DFT results

DFT-PBE run on Ni2Cu2Al3 (C2/m), (001) surface, 17.6 Å film finished: vacuum work function = 4.43 eV
DFT-PBEsol run on rhombohedral Mg4Zn3CdTe8 (R3m, rhombohedral) finished: crystallographic density D_x = 4.722 g/cm3, avg. NN distance r_NN = 2.689 Å, lattice parameter a = 8.899 Å, c = 21.94 Å, mean interatomic distance between cadmium and its 4 nearest neighbouring atoms = 2.798 Å, mean interatomic distance between zinc and its 4 nearest neighbouring atoms = 2.667 Å
DFT-PBEsol run on monoclinic Ge6Si (C2/m, monoclinic), Ge-site Sb (site 3 of 6), substituted fraction x = 1/36 (remark: doubtful: it includes the strain energy of another functional's geometry) finished: substitution energy = 0.80 eV
PW91 run on trigonal GaAlBAs3 (P3m1, trigonal) finished: calculated energy separation between the highest filled and lowest empty states = 0.000 eV
DFT-PBE run on trigonal Cd4Mg2S3Se3 (P-3m1, trigonal), neutral Mg vacancy, 36-atom cell, chemical potentials of the pure elements finished: ΔE_f = 3.91 eV
DFT (LDA) run on trigonal GaP (P3m1, trigonal), Ga-site Mg, substituted fraction x = 1/18 (remark: doubtful) finished: total spin moment per cell = 0.000 μ_B, maximum local spin moment = 0.000 μ_B
DFT (LDA) run on (11-20)-oriented rhombohedral Sb surface, film 4.4 angstroms in thickness (remark: doubtful: it includes the strain energy of another functional's geometry) finished: surface energy per unit area = 0.41 J m-2
DFT-PBEsol run on PtAl, (110)-oriented film, t ≈ 13 Å, outermost Al atoms replaced with Mn finished: mean density of states in a window of roughly ±0.2 eV centred on E_F = 0.492 states/eV per atom, electron spin polarization in an energy window around E_F = -4.12 %, maximum local spin moment = 3.845 μ_B
PET-OMat-S (machine-learned potential) run on monoclinic IrCoGeSi (P21, monoclinic) finished: ΔE_f = -0.35 eV per atom
DFT-PBEsol run on In4Al4AsN7 (P3m1) finished: ΔE_mix vs. P3m1 InAlN2 and P3m1 InAlAs2 = 112.3 meV atom⁻¹
DFT-r2SCAN run on (0 0 1)-oriented MgO surface, film 4.2 angstroms in thickness finished: E_vac − E_CBM = 1.48 eV; vs experiment: MgO (Fm-3m): electron affinity 0.85 eV
DFT-r2SCAN run on tetragonal Mg2AgAu (P4/mmm, tetragonal) finished: mean density of states in a window of roughly ±0.4 eV centred on E_F = 0.274 states/eV per atom
DFT-PBE run on rhombohedral RuPdSi4 (R-3m, rhombohedral), neutral Si antisite on the Ru site, 24-atom host supercell finished: mean density of states in a window of roughly ±0.4 eV centred on E_F = 0.353 states/eV per atom
DFT (LDA) run on hexagonal TiMoS2Se2 (P-6m2, hexagonal), neutral Mo antisite on the Ti site, 24-atom host supercell finished: mean density of states in a window of roughly ±0.4 eV centred on E_F = 0.438 states/eV per atom
DFT-PBE run on rhombohedral ordered Hf0.8Ti0.2N (R-3m, rhombohedral), neutral N vacancy (site 2 of 3), 30-atom host supercell finished: average outward displacement of the defect's nearest neighbors = 0.035 Å, largest atomic shift in the host crystal = 0.051 Å
DFT-PBEsol run on (0 0 1)-oriented Ni surface, film 5.3 angstroms in thickness finished: net spin moment = 0.71 μB per atom
HSE06@PBE run on Cd2TeS (P-4m2) finished: calculated band gap = 1.31 eV
HSE03 run on ordered In0.5Ga0.5Se, neutral Se vacancy (next to 1 Ga and 2 In) in a sheet, 48-atom host supercell (remark: doubtful) finished: E_vac − E_CBM = 3.64 eV
DFT (LDA) run on orthorhombic Ru3Ni (Cmc21, orthorhombic) finished: mean density of states in a window of roughly ±0.2 eV centred on E_F = 1.084 states/eV per atom
DFT-PBE run on orthorhombic ordered Mg0.375Zn0.625O (Imm2, orthorhombic) finished: lattice parameter a = 6.589 Å, b = 7.908 Å, c = 7.900 Å
DFT (LDA) run on orthorhombic Co2C (Pnnm, orthorhombic), C-site P, 12.5% P substitution finished: mean density of states in a window of roughly ±0.4 eV centred on E_F = 0.832 states/eV per atom
r2SCAN+D3(BJ) run on trigonal ordered In0.5Ga0.5S (P-3m1, trigonal), 2D form, 2 monolayers finished: E_vac − E_CBM = 4.17 eV
DFT-PBEsol run on sinoite (Si2N2O), (0 1 0) facet, film 8.3 angstroms in thickness finished: VBM depth below vacuum = 6.59 eV
DFT-PBE run on hexagonal TaMoS2Se2 (P-6m2, hexagonal), S-site P, substituted fraction x = 1/8 finished: mean density of states in a window of roughly ±0.4 eV centred on E_F = 0.439 states/eV per atom
MACE-MPA-0 (machine-learned potential) run on triclinic Na3AgGe2S6 (P1, triclinic) finished: elastic Debye temperature θ_D = 222.4 K
DFT-r2SCAN run on ferroelectric LiTaO3 finished: volume per atom = 10.5 Å³/atom; vs experiment: volume 10.56 Å³/atom (diffraction)
PBE+D3(BJ) run on rhombohedral Hf2ZrS6 (R-3, rhombohedral), 2D form, 2 monolayers finished: m_h* (harmonic average over directions) = 0.262 m₀
PET-OMat-S (machine-learned potential) run on rhombohedral ordered Sn0.2Si0.8C (R3m, rhombohedral), Si-site Ga (site 4 of 4), substituted fraction x = 1/16 finished: substitution energy = 1.89 eV
PW91 run on (0 0 1)-oriented tetragonal Hf2Au surface (I4/mmm, tetragonal), film 5.8 angstroms in thickness (remark: doubtful: it includes the strain energy of another functional's geometry) finished: surface energy per unit area = 2.67 J m-2
DFT-PBE run on willemite-II Si3N4 (I-43d), O substituting for N, 1 in 16 finished: substitution energy = 0.82 eV
DFT-PBEsol run on NaSn2As2 (R-3m) finished: mean density of states in a window of roughly ±0.2 eV centred on E_F = 0.326 states/eV per atom
rev-vdW-DF2 run on BaPbN2C2S2Cl2 (Pm) finished: mean interatomic distance between barium and its 11 nearest neighbouring atoms = 3.236 Å, mean interatomic distance between lead and its 11 nearest neighbouring atoms = 3.154 Å